According to PBEsol, YHf4Ru5(101) surface (No. 123) (12.7 Å thick) has a calculated energy band gap of 0.00 eV.
According to PBEsol, rock-salt CaTe (Fm-3m) has a calculated energy band gap of 1.35 eV. When it is measured, the optical gap is 4.1 eV.
According to HISS, Sc3Mo4(100) surface (No. 139) (6.3 Å thick) has a calculated energy band gap of 0.00 eV.
According to HSE12, ordered Cu2Sn0.5Si0.5S3 (No. 8) has a calculated energy band gap of 1.24 eV. When Cu2Sn0.5Si0.5S3 (alloy, Cc) is measured, the band gap is 1.4 eV.
According to r2SCAN, BeCd2O3(110) surface (No. 36) (10.0 Å thick) has a calculated energy band gap of 0.63 eV.
According to HSE12s, a (001) film of LuVO4 (about 8 Å thick (on the ordered crystal's own axes)) has a calculated energy band gap of 4.26 eV.
According to HSE06, Sc3SiTe2(010) surface (No. 12) (12.0 Å thick) has a calculated energy band gap of 0.00 eV.
According to HSE06, YNbN2O (Pmc21) has a calculated energy band gap of 3.28 eV.
According to RS-DDH, HgGaTeI (No. 156) has a calculated energy band gap of 1.61 eV.
At the LDA level, ordered ZnSe0.25Te0.25S0.5 (No. 8) shows a calculated energy band gap of 1.11 eV.
According to HSE06, La4Cd2Zn2Sb3PO4 (No. 42) has a calculated energy band gap of 1.13 eV.
According to optB86b-vdW, Sc2RhZn(110) surface (No. 225) (6.9 Å thick) has a calculated energy band gap of 0.00 eV.